At the r²SCAN+D3(BJ) level, InSiS3 (P-31m) (+2% uniaxial strain parallel to [1-100]) shows a volume of 22.0 Å³ per atom.
At the r2SCAN level, Ti3NiS6 (R-3) (+3% uniaxial strain along [1-100]) shows a volume of 17.2 Å³ per atom. Experiment gives unstrained Ti3NiS6 (R-3) a volume of 16.95 Å³/atom (diffraction).
According to PBEsol, Ta2MoO8 (Cmm2) (external pressure of 10 GPa) has a volume of 13.2 Å³ per atom.
According to MS1, TaTcIrAl (P42/mmc) has a volume of 14.7 Å³ per atom.
At the PBEsol level, Mg2Pd5Ag3Au2 (Cm) (external pressure of 7.5 GPa) shows a volume of 15.0 Å³ per atom.
At the LAK level, Ga3BiTe2 (I4/mmm) shows a volume of 27.7 Å³ per atom.
At the HSE06 level, Ca6In2O (Fm-3m) ((110)-plane biaxial strain: +1%) shows a volume of 28.3 Å³ per atom.
At the PBEsol level, Zr4Mo7Ge6 (Im-3m) shows a volume of 16.8 Å³ per atom.
At the LDA level, W2RuAg (P4/mmm) shows a volume of 14.8 Å³ per atom.
According to r2SCAN, WC-type VC has a volume of 9.3 Å³ per atom. As measured, VC (Fm-3m) has a volume of 9.14 Å³/atom (diffraction).
According to r2SCAN, MgPb2Sn3Te5Se (Cm) has a volume of 32.1 Å³ per atom.
According to PET-MAD-S 1.6 (machine-learned potential), C14 Laves phase TiCr2 (external pressure of 3 GPa) has a volume of 13.1 Å³ per atom. Experiment gives TiCr2 (P63/mmc) at ambient pressure a volume of 14.05 Å³/atom (diffraction).
According to vdW-DF-cx, VSe2 (R3m) (external pressure of 0.5 GPa) has a volume of 19.5 Å³ per atom.
According to r2SCAN, La3In2Ga (P-3m1) has a volume of 29.6 Å³ per atom.
According to BEEF-vdW, LaMg2Si2 (P-3m1) has a volume of 24.8 Å³ per atom.
At the LDA level, In3Ga4AlAs8 (Pm) shows a volume of 24.2 Å³ per atom.
According to HSE06, Mn6NiBi2 (P-62m) has a volume of 20.0 Å³ per atom.
At the PBEsol level, Mg3La3Pt2Pd (P-62m) ((0001)-plane biaxial strain: -0.5%) shows a volume of 22.8 Å³ per atom.
According to PBEsol, CaPt6B2 (P6/mmm) (external pressure of 1.5 GPa) has a volume of 16.0 Å³ per atom.
At the PBEsol level, MnFe5Ga4 (P4/mmm) shows a volume of 11.4 Å³ per atom.
According to r²SCAN+rVV10, 1T-NbSe2 (P-3m1) has a volume of 22.0 Å³ per atom. As measured, NbSe2 (P-6m2) has a volume of 22.24 Å³/atom (diffraction).
At the TPSS level, Pb2ScBiO6 (R-3) shows a volume of 14.4 Å³ per atom.
According to r²SCAN+rVV10, PdS6Br2 (P-1) (+0.5% uniaxial strain parallel to [001]) has a volume of 23.6 Å³ per atom.
At the r2SCAN level, Pu (Fm-3m) (remark: not the ground state; doubtful) shows a volume of 30.0 Å³ per atom. Measurements on Pu (P21/m) find a volume of 20.03 Å³/atom (diffraction).